{"formula": "TaVWC2", "sg": "R3m", "case": "using the HfVWC2 cell parameters", "xc": "RPBE", "density of states within about 0.2 eV of the Fermi level [states/eV per atom]": 0.662}
{"formula": "B2 NiAl", "sg": "Pm-3m", "xc": "PBEsol", "density of states within about 0.2 eV of the Fermi level [states/eV per atom]": 0.414, "mean Fermi velocity [10⁵ m/s]": 7.019}
{"formula": "Na4Au2SbAs", "sg": "Amm2", "case": "(100) in-plane biaxial strain of -1.5%", "xc": "PET-OMAD-S (machine-learned potential)", "volume [Å³ per atom]": 23}
{"formula": "TaNbCN", "sg": "P-6", "case": "(11-20) in-plane biaxial strain of -0.75%", "xc": "PBE", "density of states within about 0.4 eV of the Fermi level [states/eV per atom]": 0.368, "energy relative to the unstrained cell [meV/atom]": 2.409, "mean in-plane stress, positive in tension [GPa]": -4.005}
{"formula": "Hg2ZnTe3", "sg": "C2", "xc": "r²SCAN+SOC", "transverse speed of sound in a polycrystal [km/s]": 1.312, "elastic Debye temperature [K]": 138.2}
{"formula": "GeSb2Te4 (GST124)", "sg": "I-4m2", "measured": "GeSb2Te4 (phase not stated): formation enthalpy = -92 kJ/mol", "xc": "PBE", "energy of formation [eV per atom]": 0.0}
{"formula": "SrTiO3 (strontium titanate)", "sg": "Amm2", "case": "(010) in-plane biaxial strain of +1%", "measured": "unstrained SrTiO3 (Pm-3m): band gap = 3.1 eV (powder, diffuse reflectance)", "xc": "HSEsol", "calculated band gap [eV]": 3.4}
{"formula": "FeB2 (iron diboride)", "sg": "Pnma", "case": "(010) in-plane biaxial strain of -2%", "xc": "PBEsol", "lowest optical phonon at the zone centre (negative if imaginary) [cm⁻¹]": 258.1}
{"formula": "HfZr3O8", "sg": "P1", "xc": "HSE06@PBE", "calculated band gap [eV]": 5.6}
{"formula": "half-Heusler ZrCoBi", "xc": "GLLB-SC", "hole mass (harmonic mean over directions) [m_e]": 0.415}
{"formula": "SrCuZnGe2", "sg": "I-4m2", "case": "+1.5% (001) biaxial strain, out-of-plane dimension fixed", "xc": "r²SCAN+rVV10", "density of states within about 0.2 eV of the Fermi level [states/eV per atom]": 0.225}
{"formula": "Cd4SSeTe2", "sg": "Pm", "xc": "PBEsol", "shortest distance from S to its first shell of neighbours [Å]": 2.521, "longest distance from S to its first shell of neighbours [Å]": 2.601}